Simulation summary

| formula | symmetry | theory | remark | result | experiment |
|---|---|---|---|---|---|
| perovskite NiKF₃ | Pm-3m, #221 | optB86b-vdW | - | elastic stiffness c33 161 GPa; elastic stiffness c44 35.8 GPa; elastic stiffness c66 35.8 GPa | - |
| Na2MnGe2Se6 | I4/mcm | LAK | - | local spin moment on Mn 4.37 μB | - |
| columbite Nb₂CaO₆ | - | r2SCAN0 | - | electronic contribution to the dielectric constant 3.93 | - |
| zircon-type VTbO₄ | - | revTPSS | - | lattice constant a 7.186 Å; unit-cell parameter c 6.294 Å | a = 7.183, c = 6.331 Å (tetragonal zircon, diffraction) |
| C14 Os₂La | - | revPBE | - | formation energy from the elements 0.0 eV per atom | - |
| D019 Al₃Y | P6₃/mmc, #194 | r2SCAN+rVV10 | - | mean atomic volume 20 A^3/atom | - |
| Ni₂YB₂C | I4/mmm, #139 | PBE0 | - | Debye temperature (Θ_D) 534 K | Debye temperature = 501 K (single crystal, 77 K, from elastic constants, from ultrasonic single-crystal elastic constants) |
| hexagonal MnHoO₃ | P6₃cm, #185 | DFT (PBE) | in its own antiferromagnetic order; 4f moments left out | magnetic moment per atom 0.0 μB per atom | - |
| LuCd₄O₁₀B₃ | Cm, #8 | hybrid DFT (HSE06) | - | lattice constant a 7.922 Å; b-axis length 15.745 Å; unit-cell parameter c 3.463 Å; beta 100.00 deg | - |
| rock-salt RbCl | Fm-3m, #225 | BLYP | - | highest Γ-point phonon frequency including LO-TO splitting 155 1/cm; ω_LO(Γ) 155 1/cm | zone-centre LO phonon = 173 cm⁻¹ (infrared reflectivity oscillator fit) |
| Pb₇O₇BBr₃ | C2/c, #15 | LAK | - | mean atomic volume 23 A^3/atom | volume = 21.17 Å³/atom (293 K, diffraction) |
| skutterudite Os₄CeP₁₂ | - | r2SCAN+D3 | - | elastic stiffness c33 378 GPa; elastic stiffness c44 132 GPa; elastic stiffness c66 132 GPa | - |